First-principles data

Y3PbC (Pm-3m)
functional: DFT-PBEsol
computed band gap: 0.00 eV

β-tungsten, +0.75% biaxial strain parallel to (001)
functional: AM05
volume: 15.8 Å³ per atom
observed: unstrained W (Pm-3n): volume = 16.42 Å³/atom (diffraction)

MgCdO2 (R-3m, no. 166)
functional: DFT-PBEsol
lowest optical phonon at the zone centre (negative if imaginary): 154.3 cm⁻¹
mean lattice thermal conductivity at 300 K: 7.566 W/(m K)
lattice thermal conductivity across the c axis at 300 K: 7.931 W/(m K)
lattice thermal conductivity along the c axis at 300 K: 6.834 W/(m K)
mean lattice thermal conductivity at 300 K with a single isotope of each element: 7.755 W/(m K)

TiMo2V (F-43m, no. 216)
functional: HSE12s
density of states within about 0.2 eV of the Fermi level: 1.126 states/eV per atom
mean Fermi velocity: 4.961 10⁵ m/s

kesterite copper zinc germanium sulfide (I-4, no. 82), +3% biaxial strain parallel to (110)
functional: DFT-HSE06
lowest optical phonon at the zone centre (negative if imaginary): 67.78 cm⁻¹

CuAg3Ge2S4Te2 (P1, no. 1)
functional: SG4
volume: 23.1 Å³ per atom

H2SO4 (C2/c), at 3 GPa
functional: r2SCAN+D3(BJ)
volume: 9.3 Å³ per atom
observed: H2SO4 (C2/c) at ambient pressure: volume = 11.15 Å³/atom (diffraction)

Hf2TiS3Se3 (P3m1)
functional: DFT (LDA)
computed band gap: 0.15 eV